intermetallic Zr6NiBi2 in P-62m, hexagonal by DFT-r2SCAN -> bulk modulus 112 GPa
bismuth indium tantalum oxide BiInTa2O8 in P-1, triclinic by DFT-r2SCAN -> bulk modulus 147 GPa
Ag8Ir(BC4N4)7(CN)4 in P1, triclinic by DFT-r2SCAN -> bulk modulus 6 GPa
barium manganese titanium oxide Ba4Mn3TiO12 in R-3m, rhombohedral by DFT-r2SCAN -> bulk modulus 138 GPa
Ti4SiN3 in P63/mmc, hexagonal by r²SCAN+rVV10 -> bulk modulus 236 GPa
ThIr2Si2 in I4/mmm by DFT-r2SCAN -> bulk modulus 200 GPa
MnV15Si8O56 in R3 by DFT-r2SCAN -> bulk modulus 69 GPa
intermetallic Nb3Ga in P42/n, tetragonal by DFT-r2SCAN -> bulk modulus 172 GPa; vs observed: Nb3Ga (Pm-3n): bulk modulus 198 GPa (powder)